Within PBEsol ΔSCF, scaled to measurement, LaYB2O6 (space group P-1) is found to have an estimated energy of Ce³⁺'s lowest 4f-5d absorption of 3.48 eV.